{"compound": "K₅O₅Sb", "space_group": "C2", "method": "r2SCAN meta-GGA", "volume [Å³/atom]": 19}
{"compound": "Ba₃In₂Sn₉", "space_group": "Immm", "method": "r2SCAN meta-GGA", "volume [Å³/atom]": 32}
{"compound": "K₂SeTe₂Ti", "space_group": "P-1", "method": "r2SCAN+rVV10", "volume [Å³/atom]": 36}
{"compound": "InCrSnF6", "space_group": "P3m1", "method": "r2SCAN+U+rVV10", "volume [Å³/atom]": 15}
{"compound": "BiK₂O₉Si₃", "space_group": "R3", "method": "r2SCAN meta-GGA", "volume [Å³/atom]": 16}
{"compound": "C4H12CuN2O4", "space_group": "P21/c", "method": "r2SCAN+rVV10", "volume [Å³/atom]": 8, "lab value": "volume 8.71 Å³/atom (295 K, diffraction)"}
{"compound": "CuMoO₆Sb", "space_group": "P4₂nm", "method": "r2SCAN+U", "volume [Å³/atom]": 11}
{"compound": "BaNPt", "space_group": "P4₂/mmc", "method": "r2SCAN meta-GGA", "volume [Å³/atom]": 21}